When Mo2RhPt in P4mm is calculated with r2SCAN, the DOS within ~0.2 eV of E_F is 0.603 states/eV per atom, the average v_F is 5.051 10⁵ m/s, the Hill shear modulus is 95.37 GPa, the aggregate Young's modulus Y (VRH) is 256.2 GPa, the elastic stiffness constant C11 is 508.7 GPa and the elastic stiffness constant C12 is 98.00 GPa.
We ran PBEsol on AlB2-type TaB2 in P6/mmm and found that its DOS within ~0.2 eV of E_F is 0.322 states/eV per atom, its average v_F is 8.924 10⁵ m/s, its Hill shear modulus is 214.4 GPa, its aggregate Young's modulus Y (VRH) is 525.7 GPa, its elastic stiffness constant C11 is 627.5 GPa and its elastic stiffness constant C12 is 151.0 GPa. In experiments on it, the shear modulus is 228 GPa (powder) and the Young's modulus is 478 GPa (ceramic, 298 K, extrapolated to zero porosity).
We ran r²SCAN+SOC on AlTiN in I4̄m2, no. 119 and found that its DOS within ~0.2 eV of E_F is 0.599 states/eV per atom.
When Ti2InN in P63/mmc is calculated with LDA, the DOS within ~0.2 eV of E_F is 0.570 states/eV per atom.
When Ga₃Co in P4/mmm, no. 123 is calculated with PBEsol, the DOS within ~0.2 eV of E_F is 0.503 states/eV per atom, the average v_F is 6.016 10⁵ m/s, the elastic stiffness constant C11 is 175.3 GPa, the elastic stiffness constant C12 is 61.23 GPa, the elastic stiffness constant C13 is 53.72 GPa and the elastic stiffness constant C33 is 143.1 GPa.
We ran LDA on YC₆ in Pm3̄m, no. 221 (on the lattice of YB6) and found that its DOS within ~0.2 eV of E_F is 0.251 states/eV per atom.
When B2 MoW in Pm3̄m, no. 221 is calculated with AM05, the DOS within ~0.2 eV of E_F is 0.519 states/eV per atom and the average v_F is 6.407 10⁵ m/s.
We ran PBEsol on TaTi₂C₂N in P3̄m1, no. 164 and found that its DOS within ~0.2 eV of E_F is 0.343 states/eV per atom, its Hill shear modulus is 213.4 GPa, its aggregate Young's modulus Y (VRH) is 517.3 GPa, its elastic stiffness constant C11 is 580.0 GPa, its elastic stiffness constant C12 is 152.3 GPa and its elastic stiffness constant C13 is 170.6 GPa.
We ran PBE on Mo₂Zr₂CN in I4̄m2, no. 119 and found that its DOS within ~0.2 eV of E_F is 0.784 states/eV per atom.
We ran LDA on Zr2TiN in P63/mmc and found that its DOS within ~0.2 eV of E_F is 0.954 states/eV per atom.
We ran LDA on NiAs-type CuSn in P6₃/mmc, no. 194 and found that its DOS within ~0.2 eV of E_F is 0.301 states/eV per atom, its average v_F is 11.55 10⁵ m/s, its isotropically averaged Drude plasma energy is 8.355 eV, its ω_p (basal plane) is 8.683 eV, its free-carrier plasma energy in the c direction is 7.657 eV and its mean ρ_0 × λ over crystal directions is 8.854 10⁻¹⁶ Ω m².
We ran PW91 on Ir and found that its DOS within ~0.2 eV of E_F is 0.970 states/eV per atom, its average v_F is 7.591 10⁵ m/s, its isotropically averaged Drude plasma energy is 10.51 eV and its mean ρ_0 × λ over crystal directions is 3.712 10⁻¹⁶ Ω m². Experiment gives Ir (Fm-3m) a product of resistivity and mean free path of 3.8 10⁻¹⁶ Ω m² (film, 295 K, by Fuchs' model, Fuchs-Sondheimer fit of resistivity against thickness).
We ran PBEsol on NbSiC₂ in R3m, no. 160 and found that its DOS within ~0.2 eV of E_F is 0.461 states/eV per atom, its average v_F is 3.406 10⁵ m/s, its Hill shear modulus is 78.25 GPa, its aggregate Young's modulus Y (VRH) is 207.8 GPa, its elastic stiffness constant C11 is 371.2 GPa and its elastic stiffness constant C12 is 116.6 GPa.
We ran PBE on MoTaW2 in P4mm and found that its DOS within ~0.2 eV of E_F is 0.421 states/eV per atom and its average v_F is 7.508 10⁵ m/s.
When AlTi₂C MAX phase in P6₃/mmc, no. 194 (at 15 GPa) is calculated with r2SCAN, the DOS within ~0.2 eV of E_F is 0.322 states/eV per atom.
We ran PBE on VMoC₂ in R3̄m, no. 166 and found that its DOS within ~0.2 eV of E_F is 0.580 states/eV per atom and its average v_F is 4.980 10⁵ m/s.
When rock-salt ZrN in Fm3̄m, no. 225 is calculated with PBEsol, the DOS within ~0.2 eV of E_F is 0.326 states/eV per atom, the average v_F is 10.38 10⁵ m/s, the isotropically averaged Drude plasma energy is 8.926 eV and the mean ρ_0 × λ over crystal directions is 6.541 10⁻¹⁶ Ω m². Measurements on ZrN (Fm-3m) find a plasma energy of 7.66 eV (film, 295 K, Drude-Lorentz fit to published optical spectra).
We ran r2SCAN on Pt₂Mo₅Nb in P4̄m2, no. 115 and found that its DOS within ~0.2 eV of E_F is 1.051 states/eV per atom.
When cubic LaH₂ (-1.5% biaxial strain in the (001) plane, other dimensions held) is calculated with PBEsol, the DOS within ~0.2 eV of E_F is 0.310 states/eV per atom, the average v_F is 5.172 10⁵ m/s, the isotropically averaged Drude plasma energy is 4.025 eV, the ω_p (basal plane) is 4.056 eV, the free-carrier plasma energy in the c direction is 3.963 eV and the mean ρ_0 × λ over crystal directions is 16.36 10⁻¹⁶ Ω m². Measurements on LaH2 (Fm-3m) find a plasma energy of 3.88 eV (film, ellipsometry).
When tetragonal Pt₂Si (at 4 GPa) is calculated with r2SCAN, the DOS within ~0.2 eV of E_F is 0.236 states/eV per atom, the average v_F is 11.11 10⁵ m/s, the isotropically averaged Drude plasma energy is 7.434 eV, the ω_p (basal plane) is 6.201 eV, the free-carrier plasma energy in the c direction is 9.427 eV and the mean ρ_0 × λ over crystal directions is 10.84 10⁻¹⁶ Ω m².
We ran LDA on CaSi2 in I4/mmm and found that its DOS within ~0.2 eV of E_F is 0.396 states/eV per atom and its average v_F is 6.765 10⁵ m/s.
We ran r²SCAN+rVV10 on CaTl3 in Pm-3m (on the lattice of LaTl3) and found that its DOS within ~0.2 eV of E_F is 0.518 states/eV per atom and its average v_F is 9.359 10⁵ m/s.
When CdLaGe in P6₃mc, no. 186 is calculated with r2SCAN, the DOS within ~0.2 eV of E_F is 0.688 states/eV per atom.
We ran r²SCAN+rVV10 on Ru₃Ta₂Ti in P4/mmm, no. 123 and found that its DOS within ~0.2 eV of E_F is 0.875 states/eV per atom.
When NbTi₃CN₃ in P4mm, no. 99 (on the lattice of Ti3HfCN3) is calculated with r²SCAN+SOC, the DOS within ~0.2 eV of E_F is 0.411 states/eV per atom.
When CsCl-type RuSi (-1.5% uniaxial strain along [110]) is calculated with PBE (remark: doubtful), the DOS within ~0.2 eV of E_F is 0.131 states/eV per atom.
When WMo2 in I4/mmm is calculated with PBEsol+SOC, the DOS within ~0.2 eV of E_F is 0.558 states/eV per atom and the average v_F is 7.161 10⁵ m/s.
When AlB2-type HfB₂ in P6/mmm, no. 191 is calculated with r2SCAN, the DOS within ~0.2 eV of E_F is 0.088 states/eV per atom.
We ran TPSS on B2 RuV (+5.4% shear strain between [001] and [110]) and found that its DOS within ~0.2 eV of E_F is 1.571 states/eV per atom, its average v_F is 3.050 10⁵ m/s, its energy relative to the unstrained structure is 14.29 meV/atom and its tangential stress is 6.138 GPa.
We ran RPBE on B2 CdSr (+2.25% shear strain between [001] and [110]) and found that its DOS within ~0.2 eV of E_F is 0.671 states/eV per atom, its average v_F is 6.003 10⁵ m/s, its energy relative to the unstrained structure is 1.035 meV/atom and its tangential stress is 0.444 GPa.
We ran PBEsol on rock-salt YAs in Fm-3m (-4.5% biaxial strain in the (001) plane, other dimensions held) and found that its DOS within ~0.2 eV of E_F is 0.123 states/eV per atom, its isotropically averaged Drude plasma energy is 2.969 eV, its free-carrier plasma energy in the c direction is 2.870 eV, its mean ρ_0 × λ over crystal directions is 43.76 10⁻¹⁶ Ω m², its in-plane ρλ product is 42.19 10⁻¹⁶ Ω m² and its (ρλ)_c is 47.26 10⁻¹⁶ Ω m².
When CuIn in P4/nmm, no. 129 (on the lattice of TiCu) is calculated with PBEsol, the DOS within ~0.2 eV of E_F is 0.288 states/eV per atom, the average v_F is 9.831 10⁵ m/s, the isotropically averaged Drude plasma energy is 8.149 eV, the ω_p (basal plane) is 8.715 eV, the free-carrier plasma energy in the c direction is 6.880 eV and the mean ρ_0 × λ over crystal directions is 8.715 10⁻¹⁶ Ω m².